Relaxed structures from a DFT study of interstitial P in MoO3 (Pnma)

They can include metastable forms and reference structures, such as a clean host or a free molecule. Learned potentials proposed many of the starting structures, and made any amorphous part.

A periodic cell (Mo64O192P, charge +3), relaxed in r2SCAN+rVV10:
257
Lattice="0 0 -15.6142 13.7642 0 -7.8071 0 -14.7136 -7.8071" pbc="T T T"
Mo 12.286 -11.945 -27.625
O 10.636 -11.942 -27.467
O 8.114 -13.797 -27.401
O 12.847 -13.81 -27.327
O 12.85 -10.131 -27.331
Mo 8.323 -13.794 -25.676
Mo 8.334 -10.113 -25.683
O 9.986 -13.823 -25.499
O 12.545 -11.984 -25.454
O 9.993 -10.116 -25.515
O 5.97 -13.793 -25.385
O 7.801 -11.957 -25.376
O 12.538 -8.282 -25.444
Mo 12.304 -11.938 -23.725
Mo 12.302 -8.274 -23.719
Mo 12.281 -4.609 -23.699
Mo 1.509 -13.678 -23.595
O 10.652 -11.944 -23.565
O 10.649 -8.276 -23.561
O 10.628 -4.604 -23.57
O 8.108 -13.794 -23.498
O 12.826 -13.832 -23.452
O 8.11 -10.117 -23.505
O 8.114 -6.434 -23.505
O 3.152 -13.72 -23.399
O 5.656 -11.953 -23.358
O 12.831 -10.128 -23.413
O 12.839 -6.43 -23.411
O 12.861 -2.74 -23.427
Mo 8.316 -13.788 -21.772
Mo 8.329 -10.114 -21.78
Mo 8.333 -6.439 -21.781
Mo 8.331 -2.761 -21.775
O 9.977 -13.79 -21.591
O 9.988 -10.124 -21.61
O 9.993 -6.436 -21.613
O 9.991 -2.764 -21.597
O 5.968 -13.792 -21.483
O 7.786 -11.953 -21.472
O 12.544 -12.011 -21.533
O 5.963 -10.111 -21.48
O 7.801 -8.276 -21.475
O 12.543 -8.284 -21.541
O 5.982 -6.433 -21.48
O 7.801 -4.597 -21.472
O 12.53 -4.566 -21.546
O 12.895 -0.919 -21.456
O 1.265 -14.171 -21.435
O 3.773 -11.953 -21.354
O 1.227 -10.063 -21.397
O 3.783 -8.241 -21.33
Mo 5.434 -11.946 -21.179
Mo 5.441 -8.268 -21.169
Mo 12.308 -11.949 -19.804
Mo 12.305 -8.279 -19.816
Mo 12.285 -4.608 -19.817
O 10.652 -8.273 -19.661
O 10.635 -4.609 -19.66
O 10.639 -0.919 -19.656
O 8.108 -13.796 -19.595
O 0.967 -11.956 -19.6
O 10.656 -11.956 -19.641
O 8.11 -10.116 -19.602
O 8.114 -6.435 -19.6
O 8.116 -2.754 -19.593
O 12.842 -13.829 -19.503
O 5.651 -11.953 -19.455
O 12.829 -10.127 -19.508
O 0.911 -8.248 -19.499
O 12.846 -6.422 -19.523
O 5.668 -4.596 -19.451
O 12.847 -2.743 -19.521
O 3.143 -13.728 -19.399
O 3.124 -10.062 -19.392
O 5.668 -8.273 -19.445
O 3.11 -6.409 -19.36
Mo 1.495 -13.686 -19.259
Mo 12.259 -0.919 -19.338
Mo 1.471 -10.045 -19.237
Mo 1.459 -6.397 -19.196
Mo 8.323 -13.794 -17.87
Mo 8.333 -10.114 -17.878
Mo 8.335 -6.44 -17.876
Mo 8.324 -2.758 -17.869
O 9.984 -13.818 -17.692
O 9.992 -10.115 -17.71
O 9.994 -6.438 -17.708
O 9.986 -2.729 -17.69
O 5.972 -13.793 -17.581
O 7.799 -11.956 -17.571
O 12.547 -11.983 -17.615
O 5.979 -10.116 -17.577
O 7.804 -8.277 -17.57
O 12.536 -8.272 -17.636
O 5.979 -6.438 -17.575
O 7.802 -4.595 -17.569
O 12.543 -4.568 -17.647
O 5.971 -2.759 -17.579
O 7.782 -0.919 -17.567
O 12.455 -0.919 -17.569
O 1.228 -13.841 -17.535
O 1.229 -10.144 -17.518
O 3.785 -4.612 -17.453
O 1.261 -2.712 -17.52
O 3.784 -11.946 -17.445
O 3.786 -8.281 -17.434
O 1.23 -6.424 -17.449
O 3.776 -0.92 -17.449
Mo 5.445 -11.949 -17.272
Mo 5.445 -8.278 -17.266
Mo 5.447 -4.605 -17.276
Mo 5.441 -0.919 -17.279
Mo 12.281 -11.943 -15.892
Mo 12.301 -8.278 -15.911
Mo 12.303 -4.614 -15.917
O 10.629 -11.95 -15.761
O 10.648 -8.278 -15.753
O 10.652 -4.61 -15.756
Mo 1.511 -2.874 -15.784
O 8.115 -13.796 -15.693
O 8.114 -10.118 -15.698
O 8.111 -6.434 -15.697
O 8.108 -2.757 -15.691
O 12.861 -13.812 -15.622
O 0.901 -11.97 -15.635
O 12.841 -10.123 -15.603
O 0.912 -8.319 -15.624
O 12.831 -6.425 -15.607
O 5.657 -4.598 -15.551
O 3.154 -2.831 -15.591
O 12.823 -2.72 -15.644
O 5.653 -0.919 -15.555
O 10.614 -0.916 -15.627
Mo 12.262 -0.919 -15.569
Mo 1.51 -13.806 -15.457
O 3.158 -13.798 -15.539
O 5.662 -11.956 -15.548
O 3.104 -10.149 -15.474
O 5.664 -8.28 -15.542
O 3.135 -6.507 -15.465
O 0.971 -4.608 -15.521
O 0.898 -0.919 -15.377
Mo 1.453 -10.159 -15.299
Mo 1.482 -6.525 -15.323
Mo 8.331 -13.791 -13.968
Mo 8.333 -10.114 -13.974
Mo 8.329 -6.439 -13.972
Mo 8.316 -2.763 -13.965
O 9.991 -13.789 -13.79
O 9.993 -10.117 -13.806
O 9.988 -6.431 -13.802
O 9.977 -2.761 -13.785
O 5.982 -13.795 -13.675
O 7.801 -11.955 -13.665
O 12.53 -11.987 -13.738
O 5.982 -10.119 -13.672
O 7.801 -8.276 -13.667
O 12.543 -8.268 -13.733
O 5.964 -6.441 -13.673
O 7.787 -4.599 -13.665
O 12.544 -4.542 -13.725
O 5.968 -2.759 -13.676
O 7.784 -0.919 -13.666
O 12.541 -0.919 -13.689
O 1.281 -13.761 -13.625
O 1.233 -10.151 -13.567
O 1.227 -6.495 -13.594
O 1.263 -2.384 -13.63
P 0.689 -0.92 -13.642
O 3.778 -0.919 -13.559
O 3.789 -11.96 -13.539
O 3.783 -8.309 -13.522
O 3.774 -4.6 -13.549
Mo 5.45 -11.953 -13.369
Mo 5.442 -8.283 -13.362
Mo 5.434 -4.605 -13.372
Mo 5.442 -0.919 -13.378
Mo 12.307 -8.273 -12.009
Mo 12.308 -4.604 -11.996
O 10.654 -8.284 -11.853
O 0.888 -0.921 -11.89
Mo 12.274 -0.92 -11.864
Mo 1.518 -13.809 -11.755
O 8.114 -10.116 -11.793
O 8.11 -6.435 -11.794
O 0.96 -4.599 -11.792
O 10.656 -4.598 -11.834
O 8.109 -2.756 -11.788
O 10.624 -0.92 -11.812
O 3.164 -13.809 -11.651
O 0.913 -11.959 -11.653
O 0.907 -8.304 -11.688
O 12.83 -6.426 -11.7
O 12.841 -2.723 -11.696
O 5.651 -0.919 -11.655
O 5.667 -11.956 -11.644
O 3.107 -10.142 -11.551
O 5.668 -8.279 -11.638
O 3.123 -6.486 -11.585
O 5.65 -4.598 -11.648
O 3.14 -2.825 -11.594
Mo 1.492 -2.868 -11.45
Mo 1.457 -10.153 -11.385
Mo 1.469 -6.505 -11.43
Mo 8.333 -6.439 -10.07
Mo 8.323 -2.759 -10.063
O 9.992 -6.439 -9.904
O 9.984 -2.734 -9.884
O 5.978 -10.113 -9.768
O 7.803 -8.275 -9.762
O 5.978 -6.436 -9.77
O 7.799 -4.596 -9.764
O 12.548 -4.568 -9.808
O 5.973 -2.759 -9.774
O 7.78 -0.919 -9.762
O 12.49 -0.92 -9.807
O 1.261 -13.839 -9.716
O 1.229 -6.412 -9.71
O 1.228 -2.715 -9.727
O 3.781 -0.92 -9.667
O 3.785 -11.939 -9.645
O 1.23 -10.128 -9.639
O 3.785 -8.27 -9.626
O 3.784 -4.603 -9.638
Mo 5.446 -11.946 -9.469
Mo 5.444 -8.273 -9.46
Mo 5.445 -4.602 -9.465
Mo 5.444 -0.919 -9.474
Mo 12.28 -0.92 -8.063
O 8.115 -2.756 -7.885
O 0.91 -8.233 -7.807
O 0.897 -4.582 -7.825
O 5.652 -0.919 -7.75
O 10.643 -0.92 -7.827
O 0.968 -11.945 -7.716
O 3.133 -10.047 -7.654
O 5.664 -8.272 -7.735
O 3.106 -6.4 -7.669
O 5.662 -4.596 -7.742
O 3.157 -2.754 -7.727
O 0.959 -0.92 -7.734
Mo 1.508 -2.747 -7.644
Mo 1.481 -10.027 -7.513
Mo 1.454 -6.391 -7.495
O 5.982 -2.757 -5.868
O 7.798 -0.919 -5.857
O 1.236 -6.399 -5.761
O 1.279 -2.791 -5.815
O 3.792 -0.919 -5.76
O 3.789 -4.591 -5.732
Mo 5.45 -4.599 -5.561
Mo 5.452 -0.919 -5.568
Mo 1.52 -2.741 -3.942
O 0.977 -0.918 -3.92
O 0.915 -4.591 -3.844
O 3.166 -2.742 -3.843
O 5.652 -0.919 -3.842

A periodic cell (Mo64O192P, charge +5), relaxed in r2SCAN+rVV10 with forces of up to 0.12 eV/Å left:
257
Lattice="0 0 -15.6142 13.7642 0 -7.8071 0 -14.7136 -7.8071" pbc="T T T"
Mo 12.302 -11.958 -27.626
O 10.648 -11.958 -27.45
O 8.144 -13.8 -27.363
O 12.86 -13.781 -27.352
O 12.86 -10.115 -27.32
Mo 8.44 -13.899 -25.656
Mo 8.412 -10.116 -25.656
O 10.094 -13.873 -25.542
O 12.539 -11.963 -25.452
O 10.066 -10.114 -25.488
O 12.538 -8.268 -25.451
O 5.846 -13.771 -25.382
O 7.773 -11.999 -25.37
Mo 5.752 -11.987 -25.138
Mo 12.293 -11.958 -23.725
Mo 12.293 -8.273 -23.725
Mo 12.325 -4.616 -23.726
O 10.635 -11.985 -23.579
O 10.635 -8.245 -23.578
O 10.67 -4.596 -23.567
O 8.125 -13.794 -23.538
O 8.162 -10.115 -23.526
O 12.823 -10.115 -23.455
O 8.124 -6.439 -23.538
O 12.867 -13.779 -23.404
O 3.085 -13.709 -23.359
O 5.683 -11.94 -23.437
O 12.868 -6.452 -23.404
O 12.871 -2.776 -23.421
Mo 1.438 -13.827 -23.128
Mo 8.341 -13.809 -21.792
Mo 8.366 -10.117 -21.78
Mo 8.341 -6.424 -21.791
Mo 8.334 -2.752 -21.785
O 9.993 -13.812 -21.623
O 10.018 -10.116 -21.61
O 9.992 -6.42 -21.622
O 9.987 -2.765 -21.622
O 12.558 -0.934 -21.556
O 5.988 -13.773 -21.497
O 7.804 -11.953 -21.511
O 12.524 -11.933 -21.537
O 6.01 -10.117 -21.5
O 7.803 -8.28 -21.51
O 12.522 -8.298 -21.536
O 5.988 -6.459 -21.498
O 7.793 -4.604 -21.492
O 12.56 -4.605 -21.544
O 1.252 -13.763 -21.405
O 3.833 -11.924 -21.374
O 1.208 -10.115 -21.363
O 3.833 -8.307 -21.378
Mo 5.482 -11.949 -21.132
Mo 5.482 -8.284 -21.134
Mo 12.275 -11.962 -19.813
Mo 12.275 -8.27 -19.812
Mo 12.322 -4.596 -19.822
Mo 12.332 -0.931 -19.829
O 10.62 -11.965 -19.666
O 10.62 -8.268 -19.663
O 10.667 -4.589 -19.67
O 10.677 -0.95 -19.671
O 8.118 -13.779 -19.62
O 8.132 -10.116 -19.622
O 8.117 -6.452 -19.62
O 8.108 -2.78 -19.596
O 12.846 -13.784 -19.511
O 0.916 -11.923 -19.52
O 12.839 -10.115 -19.483
O 0.915 -8.306 -19.521
O 12.847 -6.447 -19.51
O 12.879 -2.76 -19.511
O 3.107 -13.764 -19.372
O 5.654 -11.939 -19.417
O 3.086 -10.114 -19.42
O 5.652 -8.294 -19.418
O 3.107 -6.469 -19.375
O 5.647 -4.63 -19.445
Mo 1.453 -13.791 -19.199
Mo 1.438 -10.115 -19.224
Mo 1.454 -6.44 -19.2
Mo 8.345 -13.777 -17.893
Mo 8.351 -10.116 -17.891
Mo 8.344 -6.455 -17.893
Mo 8.351 -2.812 -17.875
O 9.999 -13.8 -17.724
O 10.005 -10.117 -17.709
O 9.999 -6.431 -17.724
O 10.004 -2.787 -17.722
O 5.971 -13.766 -17.566
O 12.484 -11.963 -17.616
O 7.808 -11.948 -17.576
O 5.993 -10.116 -17.558
O 7.807 -8.284 -17.577
O 12.484 -8.27 -17.614
O 5.971 -6.465 -17.567
O 7.794 -4.624 -17.57
O 12.545 -4.593 -17.633
O 5.955 -2.8 -17.573
O 7.808 -0.943 -17.565
O 12.558 -0.897 -17.644
O 1.23 -13.754 -17.477
O 1.248 -10.114 -17.463
O 1.232 -6.477 -17.477
O 1.249 -2.77 -17.476
O 3.787 -11.906 -17.395
O 3.787 -8.324 -17.394
O 3.769 -4.641 -17.42
O 3.756 -0.998 -17.412
Mo 5.412 -1.017 -17.281
Mo 5.446 -11.938 -17.239
Mo 5.446 -8.293 -17.239
Mo 5.424 -4.651 -17.249
Mo 12.238 -12.037 -15.9
Mo 12.236 -8.194 -15.899
Mo 12.298 -4.549 -15.912
Mo 12.325 -0.902 -15.919
O 10.644 -4.557 -15.762
O 10.669 -0.923 -15.76
O 8.121 -13.783 -15.696
O 10.585 -11.997 -15.749
O 8.114 -10.115 -15.708
O 10.584 -8.233 -15.749
O 8.121 -6.449 -15.695
O 8.103 -2.774 -15.704
O 12.822 -13.813 -15.594
O 0.934 -11.931 -15.604
O 12.898 -10.115 -15.642
O 0.934 -8.299 -15.602
O 12.823 -6.419 -15.594
O 0.937 -4.614 -15.598
O 12.871 -2.741 -15.613
O 0.953 -0.923 -15.608
O 5.677 -0.919 -15.569
O 3.114 -13.803 -15.47
O 5.684 -11.948 -15.514
Mo 1.454 -10.115 -15.532
O 5.684 -8.284 -15.514
O 3.115 -6.429 -15.47
O 5.65 -4.623 -15.526
O 3.105 -10.115 -15.417
O 3.132 -2.791 -15.448
Mo 1.462 -13.803 -15.287
Mo 1.463 -6.427 -15.287
Mo 1.476 -2.777 -15.296
Mo 8.338 -13.795 -13.975
Mo 8.342 -10.116 -13.991
Mo 8.338 -6.437 -13.974
Mo 8.333 -2.767 -13.977
O 9.993 -13.809 -13.795
O 12.514 -11.913 -13.753
O 9.999 -10.116 -13.824
O 12.514 -8.318 -13.753
O 9.993 -6.425 -13.793
O 9.986 -2.755 -13.815
O 1.036 -10.116 -13.671
O 5.969 -10.116 -13.651
O 7.801 -4.6 -13.652
O 12.558 -4.585 -13.748
O 5.953 -2.756 -13.658
O 7.793 -0.916 -13.683
O 12.559 -0.913 -13.738
O 6 -13.794 -13.643
O 1.249 -13.743 -13.559
O 3.804 -12.016 -13.554
O 7.808 -11.948 -13.642
O 7.808 -8.284 -13.642
O 3.804 -8.216 -13.552
O 1.251 -6.487 -13.558
O 6 -6.439 -13.642
O 1.239 -2.763 -13.576
O 3.789 -0.877 -13.553
O 3.791 -4.629 -13.489
Mo 5.456 -11.967 -13.377
Mo 5.456 -8.266 -13.376
Mo 5.442 -0.905 -13.36
Mo 5.447 -4.593 -13.341
Mo 12.302 -8.273 -12.012
Mo 12.332 -4.587 -12.021
Mo 12.321 -0.922 -12.015
Mo 1.385 -10.116 -11.91
O 3.051 -10.116 -11.943
O 10.677 -4.569 -11.863
O 10.666 -0.93 -11.864
O 8.184 -10.116 -11.751
O 10.649 -8.273 -11.836
O 8.107 -2.739 -11.789
O 0.896 -11.923 -11.658
O 0.897 -8.309 -11.657
O 8.144 -6.431 -11.747
O 12.861 -6.45 -11.737
O 0.951 -4.609 -11.691
O 12.878 -2.757 -11.704
O 0.937 -0.903 -11.707
O 5.654 -11.945 -11.623
O 5.654 -8.289 -11.622
O 5.678 -4.607 -11.608
O 3.12 -2.732 -11.573
O 5.648 -0.887 -11.638
O 3.099 -13.742 -11.47
O 3.101 -6.49 -11.467
Mo 1.437 -13.802 -11.377
Mo 1.438 -6.43 -11.376
Mo 1.466 -2.746 -11.394
Mo 8.351 -2.706 -10.068
Mo 8.441 -6.332 -10.04
O 10.095 -6.358 -9.925
O 10.005 -2.732 -9.916
O 6.198 -10.118 -9.774
O 7.771 -8.232 -9.756
O 5.839 -6.462 -9.767
O 7.807 -4.575 -9.758
O 12.558 -4.621 -9.837
O 5.957 -2.717 -9.767
O 7.795 -0.894 -9.763
O 12.544 -0.925 -9.827
O 1.154 -13.756 -9.658
O 3.893 -11.39 -9.703
O 1.697 -10.116 -9.738
O 3.894 -8.845 -9.701
O 1.154 -6.476 -9.658
O 1.25 -2.746 -9.669
O 3.754 -4.513 -9.605
O 3.77 -0.877 -9.613
Mo 5.752 -8.244 -9.524
Mo 5.411 -4.499 -9.475
Mo 5.424 -0.866 -9.442
P 3.158 -10.118 -9.283
Mo 12.297 -0.969 -8.106
O 10.643 -0.962 -7.956
O 8.104 -2.745 -7.897
O 0.857 -11.921 -7.795
O 0.861 -8.311 -7.796
O 5.686 -8.294 -7.823
O 0.953 -4.593 -7.802
O 5.676 -4.598 -7.763
O 0.936 -0.903 -7.791
O 2.999 -10.119 -7.735
O 3.087 -6.515 -7.745
O 5.651 -0.896 -7.719
O 3.131 -2.725 -7.64
Mo 1.439 -6.402 -7.514
Mo 1.476 -2.738 -7.488
Mo 1.081 -10.115 -7.427
O 5.955 -2.762 -5.851
O 1.252 -6.467 -5.791
O 1.239 -2.754 -5.768
O 7.802 -0.919 -5.846
O 3.789 -4.638 -5.747
O 3.792 -0.89 -5.681
Mo 5.443 -4.613 -5.553
Mo 5.447 -0.926 -5.534
O 0.937 -4.614 -3.899
O 0.949 -0.909 -3.885
O 3.12 -2.783 -3.764
O 5.678 -0.912 -3.801
Mo 1.466 -2.771 -3.587

A periodic cell (Mo64O192P, atomic moments summing to 0.9 μB), relaxed in r2SCAN+rVV10:
257
Lattice="0 0 -15.6142 13.7642 0 -7.8071 0 -14.7136 -7.8071" pbc="T T T"
Mo 12.326 -11.955 -27.608
O 8.109 -13.746 -27.354
O 10.668 -11.955 -27.416
O 12.857 -13.794 -27.31
O 12.858 -10.116 -27.31
Mo 8.36 -13.901 -25.63
Mo 8.358 -10.01 -25.633
O 10.014 -13.841 -25.479
O 10.012 -10.072 -25.477
O 5.983 -13.792 -25.389
O 12.539 -11.955 -25.429
O 12.538 -8.278 -25.435
O 7.752 -11.956 -25.192
Mo 12.325 -11.954 -23.704
Mo 12.316 -8.27 -23.709
Mo 12.323 -4.59 -23.717
O 10.668 -4.566 -23.552
O 8.137 -13.419 -23.454
O 10.664 -11.955 -23.525
O 8.137 -10.494 -23.454
O 10.659 -8.28 -23.536
O 8.132 -6.384 -23.486
O 12.852 -13.794 -23.407
O 6.005 -11.956 -23.421
P 7.56 -11.956 -23.437
O 12.852 -10.115 -23.407
O 12.848 -6.434 -23.41
O 12.864 -2.754 -23.409
O 3.108 -13.799 -23.301
Mo 1.452 -13.797 -23.122
Mo 8.339 -2.723 -21.77
O 7.777 -11.958 -21.704
Mo 8.372 -6.365 -21.737
O 10.031 -6.384 -21.6
O 9.996 -2.733 -21.591
O 10.03 -13.853 -21.498
O 3.763 -11.957 -21.46
O 12.539 -11.955 -21.528
O 10.032 -10.053 -21.5
O 7.856 -8.257 -21.544
O 12.54 -8.277 -21.532
O 5.978 -6.43 -21.486
O 7.805 -4.558 -21.475
O 12.55 -4.594 -21.539
O 12.544 -0.916 -21.533
O 1.233 -13.791 -21.395
O 5.995 -13.786 -21.439
O 1.233 -10.119 -21.395
O 5.997 -10.125 -21.44
O 3.758 -8.274 -21.354
Mo 8.384 -13.901 -21.29
Mo 8.386 -10.008 -21.296
Mo 5.403 -11.955 -21.227
Mo 5.416 -8.256 -21.223
Mo 12.321 -11.954 -19.802
Mo 12.327 -8.27 -19.805
Mo 12.326 -4.595 -19.813
Mo 12.325 -0.923 -19.808
O 10.661 -11.954 -19.632
O 10.669 -8.269 -19.627
O 8.135 -6.428 -19.631
O 10.67 -4.592 -19.645
O 10.667 -0.923 -19.632
O 12.853 -13.793 -19.505
O 8.14 -13.744 -19.545
O 0.904 -11.955 -19.518
O 5.594 -11.954 -19.465
O 8.139 -10.165 -19.545
O 12.853 -10.115 -19.505
O 0.918 -8.278 -19.515
O 5.656 -8.263 -19.487
O 12.861 -6.436 -19.508
O 12.861 -2.757 -19.505
O 8.137 -2.739 -19.546
O 3.104 -13.777 -19.402
O 3.105 -10.133 -19.403
O 3.113 -6.437 -19.378
O 5.666 -4.6 -19.439
Mo 1.448 -13.794 -19.218
Mo 1.448 -10.115 -19.218
Mo 1.458 -6.436 -19.209
Mo 8.348 -6.48 -17.871
Mo 8.362 -2.833 -17.819
O 10.005 -6.466 -17.708
O 10.022 -2.815 -17.668
O 10.031 -13.767 -17.622
O 12.535 -11.955 -17.627
O 10.033 -10.137 -17.624
O 7.814 -8.275 -17.636
O 12.55 -8.279 -17.631
O 5.985 -6.434 -17.575
O 7.806 -4.622 -17.578
O 12.551 -4.602 -17.635
O 12.537 -0.918 -17.628
O 1.23 -13.792 -17.491
O 5.964 -13.814 -17.535
Mo 8.378 -13.773 -17.526
O 3.721 -11.955 -17.471
O 7.788 -11.955 -17.547
O 1.231 -10.117 -17.491
O 5.964 -10.095 -17.534
Mo 8.379 -10.135 -17.539
O 3.771 -8.287 -17.451
O 1.232 -6.439 -17.482
O 1.232 -2.758 -17.484
O 5.992 -2.762 -17.543
O 7.864 -0.92 -17.484
Mo 5.376 -11.955 -17.448
O 3.788 -4.601 -17.425
O 3.755 -0.924 -17.446
Mo 5.429 -8.282 -17.29
Mo 5.447 -4.613 -17.263
Mo 5.412 -0.93 -17.315
Mo 12.33 -11.954 -15.899
Mo 12.329 -8.276 -15.904
Mo 12.323 -4.605 -15.909
Mo 12.316 -0.926 -15.902
O 8.155 -13.829 -15.651
O 10.673 -11.954 -15.708
O 8.153 -10.08 -15.655
O 10.672 -8.286 -15.73
O 8.14 -6.47 -15.699
O 10.668 -4.632 -15.744
O 8.131 -2.813 -15.669
O 10.658 -0.917 -15.728
O 12.863 -13.792 -15.6
O 0.906 -11.955 -15.612
O 5.614 -11.955 -15.594
O 12.863 -10.117 -15.601
O 0.906 -8.275 -15.611
O 12.864 -6.442 -15.602
O 0.92 -4.599 -15.609
O 12.847 -2.762 -15.603
O 0.919 -0.919 -15.612
O 5.658 -0.902 -15.565
O 3.097 -13.806 -15.495
O 3.098 -10.104 -15.494
O 5.646 -8.248 -15.54
O 3.108 -6.445 -15.472
O 5.669 -4.617 -15.534
O 3.113 -2.761 -15.475
Mo 1.442 -13.798 -15.313
Mo 1.442 -10.111 -15.313
Mo 1.454 -6.437 -15.305
Mo 1.457 -2.762 -15.306
Mo 8.339 -6.475 -13.958
Mo 8.374 -2.834 -13.924
Mo 8.359 -13.782 -13.823
Mo 8.357 -10.128 -13.832
O 9.997 -6.468 -13.781
O 10.033 -2.814 -13.791
O 10.014 -13.779 -13.731
Mo 5.361 -11.955 -13.739
O 7.801 -11.953 -13.737
O 12.537 -11.955 -13.72
O 10.012 -10.133 -13.734
O 12.544 -8.28 -13.726
O 7.807 -4.639 -13.659
O 12.55 -4.602 -13.731
O 5.98 -2.766 -13.676
O 7.856 -0.935 -13.737
O 12.54 -0.919 -13.725
O 1.228 -13.794 -13.585
O 5.963 -13.811 -13.64
O 3.709 -11.957 -13.645
O 1.228 -10.115 -13.585
O 5.959 -10.098 -13.638
O 7.799 -8.282 -13.644
O 1.229 -6.44 -13.578
O 5.987 -6.434 -13.641
O 1.234 -2.756 -13.58
O 3.768 -8.292 -13.526
O 3.784 -4.609 -13.523
O 3.757 -0.923 -13.547
Mo 5.427 -8.287 -13.386
Mo 5.444 -4.613 -13.36
Mo 5.415 -0.94 -13.416
Mo 12.325 -8.273 -12
Mo 12.326 -4.601 -12.005
Mo 12.326 -0.925 -11.997
O 10.668 -8.277 -11.824
O 10.67 -4.606 -11.838
O 8.137 -2.761 -11.823
O 10.669 -0.926 -11.819
O 0.903 -11.955 -11.711
O 5.565 -11.956 -11.731
O 8.109 -10.164 -11.742
O 0.919 -8.278 -11.706
O 8.136 -6.464 -11.735
O 12.862 -6.439 -11.698
O 0.922 -4.596 -11.706
O 12.859 -2.759 -11.7
O 0.916 -0.918 -11.708
O 5.655 -0.934 -11.68
O 3.104 -13.772 -11.582
O 3.105 -10.138 -11.582
O 5.661 -8.258 -11.623
O 3.112 -6.434 -11.568
O 5.665 -4.598 -11.63
O 3.112 -2.756 -11.571
Mo 1.446 -13.793 -11.412
Mo 1.447 -10.116 -11.412
Mo 1.457 -6.434 -11.403
Mo 1.457 -2.759 -11.401
Mo 8.352 -2.715 -10.059
Mo 5.383 -11.955 -9.965
Mo 8.364 -6.363 -10.007
O 10.024 -6.383 -9.861
O 10.009 -2.73 -9.902
O 5.981 -10.118 -9.776
O 7.808 -4.572 -9.782
O 12.551 -4.594 -9.828
O 5.987 -2.76 -9.767
O 7.816 -0.917 -9.831
O 12.55 -0.916 -9.824
O 1.228 -13.79 -9.684
O 1.229 -10.12 -9.684
O 7.862 -8.28 -9.676
O 1.231 -6.437 -9.676
O 5.991 -6.434 -9.734
O 1.232 -2.755 -9.675
O 3.759 -11.956 -9.637
O 3.755 -8.273 -9.638
O 3.787 -4.589 -9.618
O 3.771 -0.908 -9.643
Mo 5.411 -8.264 -9.508
Mo 5.446 -4.581 -9.457
Mo 5.429 -0.913 -9.484
Mo 12.329 -0.919 -8.097
O 8.14 -2.727 -7.899
O 10.672 -0.91 -7.924
O 0.915 -11.955 -7.808
O 0.92 -8.276 -7.805
O 5.657 -8.297 -7.757
O 0.92 -4.597 -7.801
O 0.904 -0.92 -7.804
O 3.109 -10.112 -7.686
O 3.113 -6.433 -7.668
O 5.668 -4.58 -7.729
O 3.108 -2.748 -7.664
O 5.647 -0.946 -7.733
Mo 1.452 -10.113 -7.508
Mo 1.458 -6.434 -7.499
Mo 1.453 -2.758 -7.498
O 1.235 -6.439 -5.773
O 1.228 -2.755 -5.771
O 5.987 -2.761 -5.837
O 7.803 -0.916 -5.841
O 3.785 -4.584 -5.717
O 3.77 -0.902 -5.719
Mo 5.444 -4.582 -5.554
Mo 5.428 -0.908 -5.58
O 0.923 -4.599 -3.899
O 0.918 -0.918 -3.899
O 3.112 -2.759 -3.762
O 5.665 -0.938 -3.817
Mo 1.457 -2.761 -3.596
